r²SCAN+rVV10 predicts that NbPt$_2$Se$_2$STe$_3$ (space group No. 8) has a density of 7.884 g/cm³, a mean distance to the nearest neighbour of 2.544 Å, a lattice constant a of 18.96 Å, a lattice constant b of 3.731 Å, a lattice constant c of 6.289 Å and a β of the conventional cell of 90.91 °.

DFT (r2SCAN) predicts that a (100) thin film of Ba$_2$PtPd (about 11 Å thick, orientation given in the ordered crystal's axes, with gold in place of the outermost palladium) has a work function of 2.56 eV.

HISS gives V$_{S}^{0}$ (site 2 of 2) in Pt$_3$TeS$_2$Se$_3$ (space group No. 8) (supercell size: 27 atoms) a density of states within about 0.4 eV of the Fermi level of 0.188 states/eV per atom.

MACE-MPA-0 (machine-learned potential) predicts that ScNbFeSiGe (space group Cm) has a volume of 15.7 Å³ per atom.

SevenNet-l3i5 (machine-learned potential) gives La substituting for Ba in Ba2Pt3ZnSi4 (space group C222) (1 in 6) a substitution energy of -1.45 eV.

PET-MAD-S 1.6 (machine-learned potential) gives a (110)-oriented surface of Zr$_4$NbZn$_5$ (space group No. 123) (d$_{slab}$ = 7.1 Å) a surface energy of 1.88 J/m².

As measured, AgAlSe2 (I-42d) has a band gap of 2.55 eV. HLE16 gives AgAlSe2 (space group P42/m) a theoretical widest gap near the Fermi level of 3.631 eV and a theoretical gap between filled and empty levels of 3.631 eV.

DFT (LDA) predicts that SrLaCu2Sb2 (space group P-3m1) has a theoretical band gap of 0.00 eV.

rMS-RPBEl predicts that the (100) surface of BaSrCdPBi (space group Cmc21) (9.2 Å film) has a theoretical smallest direct gap of 0.581 eV.

DFT-PBEsol gives ordered In$_{0.8}$Ga$_{0.2}$N (space group No. 82) a theoretical gap between filled and empty levels of 0.000 eV.

DFT (r2SCAN) predicts that Na substituting for Ca in Ca3AuSn3Ge2 (space group P31m) (1 in 9) has a lattice constant a of 7.549 Å, a lattice constant c of 4.450 Å, a mean distance from the doped site to its 11 nearest neighbours of 3.324 Å and a change in volume per atom of -0.608 %.

rVV10 predicts that a 2D slab of LiH$_2$N (space group No. 15) (3-layer stack) has a hole mass (harmonic mean over directions) of 0.915 m_e.

DFT (r2SCAN) predicts that a (110)-oriented surface of Rb$_4$Hg$_2$O (space group No. 12) (d$_{slab}$ = 8.2 Å) has a density of states within about 0.2 eV of the Fermi level of 0.498 states/eV per atom.

DFT (r2SCAN) gives a (001)-oriented surface of FrGaS$_2$ (space group No. 15) (d$_{slab}$ = 10.9 Å) an ionization energy of 5.46 eV.

DFT-PBEsol predicts that CuSnO3 (space group R-3) has a volume of 11.3 Å³ per atom.

DFT (r2SCAN) predicts that Ca4O3F2 (space group C2/m) has a formation energy of -3.49 eV per atom.